[DFT-PBE] ordered Cs1.5K0.5AgSb in #6, biaxial ε∥ = -3%, (001) plane: lattice constant a = 6.723 Å, lattice constant b = 6.594 Å, lattice constant c = 7.721 Å, density = 4.528 g/cm³, mean distance to the nearest neighbour = 3.279 Å, shortest distance from Cs to its first shell of neighbours = 3.785 Å
[PBE+D3(BJ)] ordered W0.5Mo0.5Se0.25S1.75 in #8, biaxial ε∥ = +2%, (100) plane: lattice constant a = 24.85 Å, lattice constant b = 3.230 Å, lattice constant c = 5.591 Å, density = 6.554 g/cm³, mean distance to the nearest neighbour = 2.427 Å, shortest distance from W to its first shell of neighbours = 2.412 Å
[DFT-PBE] In2GaPAs2 in #156: lattice constant a = 4.216 Å, lattice constant c = 10.39 Å, density = 4.986 g/cm³, mean distance to the nearest neighbour = 2.556 Å
[r²SCAN+D3(BJ)] SnGeO3 in C2/m, -1.5% biaxial strain in the (001) plane: lattice constant a = 13.83 Å, lattice constant b = 2.928 Å, lattice constant c = 7.399 Å, density = 5.907 g/cm³, mean distance to the nearest neighbour = 1.928 Å, shortest distance from Sn to its first shell of neighbours = 2.101 Å
[DFT-PBE] SnGe3SeTe3 in Cm, -1% biaxial strain in the (001) plane: lattice constant a = 14.06 Å, lattice constant b = 4.189 Å, lattice constant c = 7.715 Å, density = 5.968 g/cm³, mean distance to the nearest neighbour = 2.807 Å, shortest distance from Te to its first shell of neighbours = 2.826 Å
[DFT-PBEsol] ordered BaZr0.5Ti0.5O3 in #99: lattice constant a = 5.734 Å, lattice constant c = 4.167 Å, density = 6.179 g/cm³, mean distance to the nearest neighbour = 2.133 Å, shortest distance from Zr to its first shell of neighbours = 2.065 Å, longest distance from Zr to its first shell of neighbours = 2.102 Å
[DFT-PBE] LiNiSn4 in #140: lattice constant a = 6.542 Å, lattice constant c = 11.94 Å
[DFT-PBEsol] Ta2NbN3 in #8, biaxial ε∥ = -1%, (001) plane: lattice constant a = 7.581 Å, lattice constant b = 2.899 Å, lattice constant c = 5.858 Å, density = 13.09 g/cm³, mean distance to the nearest neighbour = 2.194 Å, shortest distance from Ta to its first shell of neighbours = 2.191 Å
[DFT-PBE] AuI2Cl in #63, at 1.5 GPa: lattice constant a = 4.198 Å, lattice constant b = 11.13 Å, lattice constant c = 10.79 Å, density = 6.400 g/cm³, mean distance to the nearest neighbour = 2.667 Å, mean distance from the I site to its 3 nearest neighbours = 2.914 Å
[DFT-PBEsol] Ga2AlAs3 in #44, uniaxial [010] strain of +1%: lattice constant a = 4.027 Å, lattice constant b = 12.19 Å, lattice constant c = 5.654 Å, density = 4.682 g/cm³, mean distance to the nearest neighbour = 2.464 Å, shortest distance from As to its first shell of neighbours = 2.459 Å
[DFT-PBE] GaAlP2 in Cm: lattice constant a = 25.52 Å, lattice constant b = 3.897 Å, lattice constant c = 6.738 Å, density = 3.157 g/cm³, mean distance to the nearest neighbour = 2.382 Å, β of the conventional cell = 94.97 °
[DFT-r2SCAN] Pb3Si5 in #25, biaxial ε∥ = -1%, (001) plane: lattice constant a = 4.017 Å, lattice constant b = 4.202 Å, lattice constant c = 12.62 Å, density = 5.941 g/cm³, mean distance to the nearest neighbour = 2.493 Å, shortest distance from Si to its first shell of neighbours = 2.382 Å
[DFT-r2SCAN] GeSn2N4 in #11: lattice constant a = 8.546 Å, lattice constant b = 3.312 Å, lattice constant c = 8.614 Å, density = 5.708 g/cm³, mean distance to the nearest neighbour = 1.922 Å, β of the conventional cell = 119.1 °
[DFT-r2SCAN] Hf3SiO8 in Immm (remark: doubtful): lattice constant a = 6.175 Å, lattice constant b = 6.563 Å, lattice constant c = 6.627 Å, mean distance from the Hf site to its 6 nearest neighbours = 2.070 Å
[DFT-PBEsol] ordered K0.25Cs0.75Br0.25I0.25Cl0.5 in #123: lattice constant a = 7.151 Å, lattice constant c = 6.943 Å, density = 3.347 g/cm³, mean distance to the nearest neighbour = 3.471 Å
[DFT-PBE] ScNi5 in #191, uniaxial [0001] strain of -0.8%: lattice constant a = 4.755 Å, lattice constant c = 3.933 Å, density = 7.297 g/cm³, mean distance to the nearest neighbour = 2.446 Å, shortest distance from Sc to its first shell of neighbours = 2.746 Å, longest distance from Sc to its first shell of neighbours = 3.085 Å [observed: unstrained ScNi5 (P6/mmm): a = 4.69, c = 3.887 Å (diffraction)]
[DFT-PBEsol] cubic NaWO3: lattice constant a = 3.884 Å, density = 7.224 g/cm³, mean distance to the nearest neighbour = 2.103 Å [observed: a = 3.862 Å (perovskite, cubic or pseudocubic cell)]
[DFT-PBE] anti-NiAs-type NbN: lattice constant a = 2.982 Å, lattice constant c = 5.564 Å, density = 8.286 g/cm³, mean distance to the nearest neighbour = 2.213 Å, shortest distance from Nb to its first shell of neighbours = 2.213 Å, longest distance from Nb to its first shell of neighbours = 2.213 Å [observed: a = 2.968, c = 5.548 Å (hexagonal); NbN (fcc, Fm-3m): density = 8.4 g/cm³ (298 K)]
[DFT-PBEsol] ordered GeS0.2Se0.4Te0.4 in #44: lattice constant a = 3.972 Å, lattice constant b = 5.702 Å, lattice constant c = 20.49 Å, density = 5.786 g/cm³, mean distance to the nearest neighbour = 2.679 Å
[DFT-PBE] Ba2CoS2Br2 in I4/mmm, spins alternating (001) planes: lattice constant a = 4.746 Å, lattice constant c = 17.41 Å, density = 4.720 g/cm³, mean distance to the nearest neighbour = 2.821 Å
[DFT-PBEsol] Te4Se5 in #1, biaxial ε∥ = +1.5%, (100) plane: lattice constant a = 6.837 Å, lattice constant b = 6.985 Å, lattice constant c = 6.987 Å, density = 5.964 g/cm³, mean distance to the nearest neighbour = 2.606 Å, shortest distance from Te to its first shell of neighbours = 2.652 Å
[DFT-PBE] KAgBrI in #160, at 1.5 GPa: lattice constant a = 4.498 Å, lattice constant c = 21.59 Å, density = 4.660 g/cm³, mean distance to the nearest neighbour = 3.048 Å, shortest distance from I to its first shell of neighbours = 2.981 Å, longest distance from I to its first shell of neighbours = 2.981 Å
[PBE+U] LiRh3Fe2O8 in R3m: lattice constant a = 6.115 Å, lattice constant c = 14.42 Å
[rev-vdW-DF2] GeSb2S4, sheet: lattice constant a = 3.841 Å, mean distance to the nearest neighbour = 2.656 Å, height between the outermost atoms = 10.06 Å, shortest distance from S to its first shell of neighbours = 2.510 Å, longest distance from S to its first shell of neighbours = 2.887 Å
[DFT-r2SCAN] Sr2Ca2As2O in #35: lattice constant a = 6.638 Å, lattice constant b = 15.91 Å, lattice constant c = 6.681 Å, density = 3.966 g/cm³, mean distance to the nearest neighbour = 2.651 Å, shortest distance from Sr to its first shell of neighbours = 2.421 Å
[DFT-PBEsol] TaSe2, sheet: lattice constant a = 3.419 Å, mean distance to the nearest neighbour = 2.585 Å, height between the outermost atoms = 3.337 Å, shortest distance from Se to its first shell of neighbours = 2.585 Å, longest distance from Se to its first shell of neighbours = 2.585 Å
[DFT-PBE] WC-type MoP: lattice constant a = 3.242 Å, lattice constant c = 3.193 Å, density = 7.250 g/cm³, mean distance to the nearest neighbour = 2.460 Å, shortest distance from Mo to its first shell of neighbours = 2.460 Å, longest distance from Mo to its first shell of neighbours = 2.460 Å [observed: a = 3.23 Å (hP2), density = 7.34 g/cm³ (hexagonal, 298 K)]
[DFT-PBE] Li2CdMn3O8 in #166, biaxial ε∥ = +1.5%, (11-20) plane: lattice constant a = 5.850 Å, lattice constant c = 16.81 Å, density = 4.235 g/cm³, mean distance to the nearest neighbour = 1.924 Å, shortest distance from O to its first shell of neighbours = 1.868 Å, longest distance from O to its first shell of neighbours = 1.964 Å
[PBE+D3(BJ)] ordered In0.5Ga0.5S0.375Se0.625 in #156: lattice constant a = 3.830 Å, lattice constant c = 32.40 Å, density = 4.960 g/cm³, mean distance to the nearest neighbour = 2.522 Å, shortest distance from Se to its first shell of neighbours = 2.491 Å, longest distance from Se to its first shell of neighbours = 2.618 Å
[DFT-PBEsol] monoclinic GaAlO3: lattice constant a = 12.11 Å, lattice constant b = 3.000 Å, lattice constant c = 5.718 Å, density = 4.759 g/cm³, mean distance to the nearest neighbour = 1.808 Å, β of the conventional cell = 103.5 °
[PBE+U] Na2YMnF7 in Imma: lattice constant a = 7.865 Å, lattice constant b = 11.07 Å, lattice constant c = 7.881 Å
[DFT-PBEsol] BiRuFe2O6 in R3, +1% biaxial strain in the (0001) plane (remark: doubtful): lattice constant a = 5.337 Å, lattice constant c = 13.80 Å, density = 7.577 g/cm³, mean distance to the nearest neighbour = 1.982 Å, shortest distance from Fe to its first shell of neighbours = 1.928 Å, longest distance from Fe to its first shell of neighbours = 2.155 Å